First-principles data

* ScBN2 (space group #156), at 5 GPa: PET-OMat-S (machine-learned potential) V/N 10 Å3/atom
* InGaS3 (space group #155), biaxially strained by +1.6% in the (0001) plane: HSE06@PBE computed E_gap 1.2 eV; vs experiment: unstrained InGaS3 (P61): band gap 2.73 eV (imaging spectroscopic ellipsometry)